First-principles data

TaCuB in Cmcm, at 8 GPa | r2SCAN meta-GGA | length of lattice vector a: 3.227 Å | unit-cell parameter b: 13.71 Å | unit cell dimension c: 3.002 Å | density ρ: 12.77 g/cm³ | average nearest-neighbor distance: 2.170 Å | average distance from the Cu site to the atoms in its nearest-neighbour shell: 2.419 Å
ordered Mg0.25Cd0.25Hg0.5Se in R3m, R3m chemical order, 30% hetero-pairs | HSE06 hybrid DFT | V/N: 28.6 Å^3/atom
iridium cobalt palladium silicide (Ir2CoPdSi2) in P3m1 | PET-OMat-S (machine-learned potential) | C44: 72.46 GPa | Voigt-Reuss-Hill Poisson ratio ν_VRH: 0.373 | isotropic aggregate V_P: 4.849 km s⁻¹ | isotropic aggregate V_S: 2.180 km s⁻¹ | Θ_D (elastic): 307.9 K
copper silicide (Cu4Si) in I4/m, uniaxial strain ε = -1% along [110] | OFR2 | computed VBM–CBM gap: 0.00 eV
Ag2HfTeO6 in R3 | r2SCAN meta-GGA | E_f: -1.65 eV atom⁻¹
cesium uranium oxide (Cs2U2O7) in C2/m, biaxial ε_∥ = +0.75%, (001) plane | r2SCAN meta-GGA (remark: without LO-TO splitting) | maximum zone-center phonon frequency (no LO-TO splitting): 778 1/cm
Ge2Si11C in Imm2, under 6 GPa | r2SCAN meta-GGA | distance from germanium to the furthest atom in its first coordination sphere: 2.322 Å | volume change: -5.196 %
NaBaTeF in P4/nmm | RS-DDH | computed VBM–CBM gap: 3.97 eV
ordered In0.4Al0.6P in R3m, biaxial ε_∥ = +2%, (0001) plane | GGA-PBEsol | hole eff. mass (directional harmonic avg.): 0.287 m0 | strain energy E_s: 8.765 meV atom⁻¹ | mean biaxial stress (tension positive): 3.084 GPa
AgMnZnAsTe4 in I-4, on the lattice of AgLiMnAsTe4 | r2SCAN meta-GGA | average nearest-neighbor distance: 2.690 Å | ⟨d⟩ from the Zn site to its 4 NNs: 2.647 Å
B19 TiPt in Pmma | r2SCAN meta-GGA | length of lattice vector a: 4.606 Å | unit-cell parameter b: 2.763 Å | unit cell dimension c: 4.856 Å | density ρ: 13.06 g/cm³ | average nearest-neighbor distance: 2.741 Å | shortest Pt nearest-neighbour distance: 2.741 Å [experiment: a = 4.59 Å (powder, X-ray diffraction, on the paper's own axes)]
magnesium chromium nitride (Mg3CrN4) in C2/m | r2SCAN meta-GGA (remark: doubtful) | hole eff. mass (directional harmonic avg.): 1.177 m0
Zr3Pd2Ni2Bi2As2 in Pm, on the lattice of Zr3Pd2Ni2Bi2Sb2 | r2SCAN meta-GGA (remark: doubtful: a control may not isolate what it is meant to, or may not be quite as described) | DOS near E_F (about ±0.4 eV): 0.458 states/eV per atom
intermetallic FeCo10Ni in Pmm2 | HSE06 hybrid DFT (remark: doubtful: the cell isn't fully relaxed) | DOS near E_F (about ±0.4 eV): 0.287 states/eV per atom | electron spin polarization in an energy window around E_F: -21.65 % | maximum local spin moment: 3.308 μB
manganese cobalt aluminum boride (Mn2CoAl2B2) in Cmmm | SevenNet-0 (machine-learned potential) (remark: doubtful: it relaxed to a cell whose proportions differ from the given one's by over 8%) | Hill shear modulus: 70.62 GPa | VRH-averaged elastic modulus E: 189.6 GPa | Voigt-Reuss-Hill Poisson ratio ν_VRH: 0.342 | isotropic aggregate V_P: 7.083 km s⁻¹ | isotropic aggregate V_S: 3.469 km s⁻¹ | Θ_D (elastic): 540.6 K
Zr2TiS4Se2 in P3m1 | r²SCAN+D3(BJ) | V/N: 22.4 Å^3/atom
Ho2CN2O2 in P-3m1 | GGA-PBEsol | computed VBM–CBM gap: 0.44 eV
silver zinc gallium selenide (AgZnGaSe3) in Cm, uniaxial strain ε = +1.5% along [010] | r2SCAN meta-GGA | strain energy E_s: 1.054 meV atom⁻¹ | σ_uniaxial (tensile > 0): 0.918 GPa
yttrium scandium indium nitride (YScIn2N4) in R3m | MACE-MPA-0 (machine-learned potential) (remark: without LO-TO splitting) | maximum zone-center phonon frequency (no LO-TO splitting): 542 1/cm
post-perovskite MgGeO3 in Cmcm, -1% biaxial strain in the (001) plane | MN15 | computed minimum direct energy gap: 7.346 eV [experiment: unstrained MgGeO3 (Pbca): optical gap = 5.68 eV (polycrystal, 295 K, diffuse reflectance)]
C48H20Cl4 in P-1, under 2 GPa | rev-vdW-DF2 | computed VBM–CBM gap: 1.84 eV
BeZn2Se2Te in P3m1 | SevenNet-l3i5 (machine-learned potential) | V/N: 23.5 Å^3/atom
BaSi7P10 in P1 | SCAN | hole eff. mass (directional harmonic avg.): 1.240 m0
rubidium bismuth chloride (RbBiCl6) in R-3m | WC | computed VBM–CBM gap: 0.72 eV